formula & symmetry & system & method & remark & result & measured \\
\hline
orthorhombic Hf$_2$TaIrO$_8$ & Cmm2, No. 35 & - & r2SCAN+rVV10 & - & mean atomic volume 11.9 Å3/atom & - \\
tetragonal CuZn$_2$BS$_4$ & I-4, No. 82 & - & LDA & - & m$_e$* 0.23 m₀ & - \\
orthorhombic W$_2$Al$_2$S$_7$O & Imm2, No. 44 & - & PBEsol & - & formation energy -0.81 eV atom⁻¹ & - \\
monoclinic ScAg$_3$As$_2$O$_8$ & C2/m, No. 12 & +1% uniaxial strain along [010] & r2SCAN & - & maximum first-shell Sc–neighbour separation r$_{max}$ 2.121 Å; average transverse strain -0.261 % & - \\
GaB4As4Sb & Imm2 & - & HSE06 & - & formation energy 0.03 eV atom⁻¹ & - \\
monoclinic Be$_2$Zn$_2$S$_3$Se & Pm, No. 6 & - & AM05 & - & mean atomic volume 17.4 Å3/atom & - \\
tetragonal CuAgIn$_2$S$_4$ & I-4, No. 82 & - & B1WC & - & computed E$_g$ 1.13 eV & - \\
ScNb2Si & P4/mmm & - & r2SCAN & - & formation energy -0.29 eV atom⁻¹ & - \\
tetragonal Ag$_4$SnSb & P4/mmm, No. 123 & - & AM05 & doubtful & electronic density of states near the Fermi level (within about 0.2 eV) 0.312 states/eV per atom & - \\
Hg2SiS4 & I-4 & - & r2SCAN & - & m$_e$* 0.24 m₀ & - \\
B2PSb & R3m & +3% biaxial strain in the (11-20) plane & r2SCAN & - & computed E$_g$ 0.26 eV & - \\
trigonal BaNiZnF$_6$ & P312, No. 149 & - & MACE-MPA-0 (machine-learned potential) & - & bulk modulus B$_0$ 59 GPa & - \\
tetragonal ordered PbSe$_{0.5}$S$_{0.5}$ & P4/mmm, No. 123 & - & HSE06 & - & computed E$_g$ 0.68 eV & PbSe0.5S0.5 (alloy, Fm-3m): band gap = 0.33 eV (300 K) \\
GaAlPBi & P3m1 & - & PET-OMat-S (machine-learned potential) & - & lowest zone-center optical phonon frequency (negative if imaginary) 49.28 cm⁻¹ & - \\
tetragonal Hf$_2$V & P4/nmm, No. 129 & - & HSE06 & - & electronic density of states near the Fermi level (within about 0.4 eV) 0.786 states/eV per atom & - \\
trigonal SrPbSO$_6$ & P312, No. 149 & on the lattice of CaPbSO6 & HSE06 & - & computed E$_g$ 3.43 eV & - \\
orthorhombic TaNb$_2$V$_3$Mn$_6$ & Cmmm, No. 65 & - & SG4 & - & mean atomic volume 12.7 Å3/atom & - \\
orthorhombic Fe$_2$BiSbO$_8$ & Immm, No. 71 & +0.8% uniaxial strain along [100] & PBEsol & without LO-TO splitting & top zone-centre optical mode 685 cm⁻¹ & - \\
orthorhombic W$_2$IrRh & Cmmm, No. 65 & - & PBEsol & - & mean atomic volume 14.6 Å3/atom & - \\
trigonal MgCdZnO$_3$ & P3m1, No. 156 & at 15 GPa & PET-MAD-S 1.6 (machine-learned potential) & - & mean atomic volume 11.9 Å3/atom & - \\
tetragonal Sr$_2$HfO$_3$F$_2$ & P4/nmm, No. 129 & - & HSE06+BSE & - & lowest direct exciton binding energy 0.806 eV; real part of the complex refractive index at 589 nm with excitonic effects 1.785 & - \\
orthorhombic Lu$_3$ScS$_3$O$_4$ & Amm2, No. 38 & - & HSE06 & - & mean atomic volume 15.5 Å3/atom & - \\
tetragonal TiZrTa$_2$Si$_2$ & I4mm, No. 107 & - & TM & - & formation energy -0.69 eV atom⁻¹ & - \\
trigonal RbCsZn$_2$As$_2$ & P-3m1, No. 164 & - & r2SCAN+D3(BJ) & - & computed lowest direct band-gap energy E$_{dir}$ 0.745 eV & - \\